According to DFT (PBE), B3Al2P5 (R3m) has a mass per unit volume of 2.639 g/cc, an avg. NN distance r_NN of 2.053 angstrom, an a of 3.462 angstrom, a lattice parameter c of 43.89 angstrom and a mean distance between the boron site and the 4 closest atoms of 2.062 angstrom. In the lab, CsCl (Pm-3m) shows a volume of 35.04 Å³/atom (diffraction). At the DFT (PBE) level, α-CsCl (Pm-3m) shows a mean atomic volume of 35.0 Å³/atom. At the DFT (PBEsol) level, TiSiC2 (P3m1) (+1.6% equibiaxial strain in (11-20), other strain components zero) shows a frequency of the lowest Γ-point optical mode (negative values denote imaginary frequencies) of 197.1 cm⁻¹. According to DFT (PBEsol), NbTaTi2Se8 (C2/m) has a mean atomic volume of 21.6 Å³/atom.